DFT results

NaIrSe2 in P-3m1 was studied in DFT (PBEsol), where its lowest Γ-point phonon frequency excluding acoustic modes (imaginary reported as negative) equals 117.3 1/cm.

hexagonal AcCsSe2 in P6_3/mmc, #194 was studied in MACE-MPA-0 (machine-learned potential), where its volume per atom equals 39.6 Å³ per atom.

tetragonal Ga2La3 in I4/mmm, #139 ((001)-plane biaxial strain: -1.5%) was studied in WC, where its density of states within about 0.2 eV of the Fermi energy equals 1.051 states/eV per atom, its energy relative to the unstrained structure equals 0.971 meV per atom and its direction-averaged in-plane stress σip (positive for tension) equals -0.465 GPa.

WPt2Ni in Pmmm was studied in EAM (force field) (remark: without LO-TO splitting), where its maximum zone-center phonon frequency (no LO-TO splitting) equals 196 1/cm.

Within HSE06 hybrid DFT, K3Sc2AlSb3H3 in R3 is found to have a ΔHf of -0.51 eV atom⁻¹.

orthorhombic TiHf2Si6 in C222, #21 was studied in rSCAN, where its ΔHf equals -0.46 eV atom⁻¹.

Within DFT (PBEsol), TaTi3CN3 in P4mm is found to have a volume per atom of 9.8 Å³ per atom.

Within r2SCAN+D3(BJ), trigonal Zr3S3Se2Te in P3m1, #156 ((0001)-plane biaxial strain: -0.8%) is found to have a strain along the (0001) plane normal of 0.412 %.

tetragonal ZnPb2SeTe2 in I-4m2, #119 was studied in PET-MAD-S 1.6 (machine-learned potential) (remark: without LO-TO splitting), where its maximum zone-center phonon frequency (no LO-TO splitting) equals 174 1/cm.

hexagonal Nb3Ta2N5 in P-6m2, #187 was studied in r2SCAN meta-GGA, where its density of states within about 0.2 eV of the Fermi energy equals 0.047 states/eV per atom.

Within HSE06 hybrid DFT, Ga5Al3Sb8 in R3m is found to have a theoretical band gap of 1.04 eV.

Within DFT (PBEsol), orthorhombic Pd2NiNb3Ti6 in Cmmm, #65 (remark: without LO-TO splitting) is found to have a maximum zone-center phonon frequency (no LO-TO splitting) of 272 1/cm.

Within PET-OMat-S (machine-learned potential), tetragonal Al3Ni2Ta in P4/mmm, #123 is found to have a lowest Γ-point phonon frequency excluding acoustic modes (imaginary reported as negative) of 104.2 1/cm.

trigonal BeSrSbH in P3m1, #156 (-1.5% axial strain in the [0001] direction) was studied in DD-PBE0, where its theoretical Eg^dir equals 2.710 eV.

Within DFT-LDA, Pt6AgSb in Fm-3m is found to have a volume per atom of 15.6 Å³ per atom.

zircon-type LuVO4 in I41/amd (+0.8% biaxial strain in the (001) plane) was studied in HSE06 hybrid DFT, where its lattice constant a equals 7.092 angstrom, its c-axis length equals 6.183 angstrom, its volumetric mass density equals 6.192 g/cc, its mean nearest-neighbor separation equals 1.794 angstrom, its shortest Lu–neighbor distance in the first coordination shell equals 2.286 angstrom and its longest Lu–X distance (X = first-shell neighbor) equals 2.400 angstrom. Measurements on unstrained LuVO4 (I41/amd) find a = 7.025, c = 6.235 Å (powder). Measurements on unstrained LuVO4 (zircon type, I41/amd) find a density of 6.23 g/cm³.

orthorhombic SnZnAg2Ba in Imm2, #44 was studied in DFT-LDA (remark: doubtful: it includes the strain energy of another functional's geometry), where its ΔHf equals -0.28 eV atom⁻¹.

orthorhombic VW3C4 in Amm2, #38 was studied in r2SCAN+SOC, where its density of states within about 0.2 eV of the Fermi energy equals 0.437 states/eV per atom.

orthorhombic NaK3Rb2Cs2S4 in Fmm2, #42 was studied in DFT (PBEsol), where its volume per atom equals 32.6 Å³ per atom.

monoclinic Sn3Ba2O8 in C2/m, #12 ((001)-plane biaxial strain: +0.75%) was studied in HSE06 hybrid DFT, where its longest Sn–X distance (X = first-shell neighbor) equals 2.210 angstrom and its strain along the (001) plane normal equals -0.752 %.

trigonal Al3CuNiCo in P3m1, #156 ((11-20)-plane biaxial strain: +0.8%) was studied in SevenNet-0 (machine-learned potential), where its volume per atom equals 12.3 Å³ per atom.

hexagonal AlRuY in P-6m2, #187 was studied in DFT (PBEsol), where its product of resistivity and electron mean free path, averaged over directions equals 10.90 10⁻¹⁶ Ω m², its in-plane ρλ product equals 8.891 10⁻¹⁶ Ω m², its ρ × λ parallel to the c axis equals 19.87 10⁻¹⁶ Ω m², its Poisson's ratio (Hill) equals 0.351, its aggregate compressional wave velocity VP equals 4.971 km s⁻¹ and its transverse elastic wave velocity in the polycrystal equals 2.380 km s⁻¹.

Within DFT-LDA, alpha-quartz germania (biaxially strained by +3% in the (0001) plane, cell otherwise fixed) is found to have a theoretical band gap of 3.06 eV. Measurements on unstrained GeO2 (hexagonal, quartz type, P3121) find a band gap of 6.6 eV.

hexagonal PdBaO3 in P6_3mc, #186 (-1.2% axial strain in the [11-20] direction) was studied in PET-OMat-S (machine-learned potential), where its energy relative to the unstrained structure equals 0.658 meV per atom and its uniaxial stress σ (positive in tension) equals -1.140 GPa.

Within HISS+SOC, rhombohedral ZnCd2Mg2Te5 in R3m, #160 is found to have a theoretical band gap of 1.97 eV.

monoclinic AuAgCa2P2 in C2/m, #12 was studied in DFT (PBEsol), where its density of states within about 0.4 eV of the Fermi energy equals 0.208 states/eV per atom, its maximum zone-centre phonon frequency ω_max of the modelled cell equals 323.8 1/cm and its formation energy referenced to the P63/mmc phases of CaAuP and CaAgP equals 3.945 meV per atom.

tetragonal PdMoTa2 in P4/mmm, #123 was studied in DFT (PBEsol), where its lowest Γ-point phonon frequency excluding acoustic modes (imaginary reported as negative) equals 104.0 1/cm.

Within HISS, hexagonal InZnTi4O2 in P-6m2, #187 ((10-10)-plane biaxial strain: +1.2%) is found to have a theoretical band gap of 0.00 eV.

tetragonal Ga4Ta3HfSb4 in I4mm, #107 was studied in OFR2, where its density of states within about 0.4 eV of the Fermi energy equals 0.516 states/eV per atom.

rhombohedral ZnHOF in R3m, #160 (input geometry with Cm symmetry) was studied in r2SCAN+D3(BJ)-ATM, where its theoretical band gap equals 3.64 eV. In experiments on ZnHOF (Pna21), the optical gap is 3.25 eV (298 K, indirect transition assumed in Tauc analysis, UV-Vis Tauc plot).

Ag4CuIn in P3m1 was studied in HSE06 hybrid DFT, where its density of states within about 0.2 eV of the Fermi energy equals 0.214 states/eV per atom.

Within BEEF-vdW, TiRuCoGa in F-43m (at 2 GPa) is found to have a density of states within about 0.2 eV of the Fermi energy of 0.147 states/eV per atom.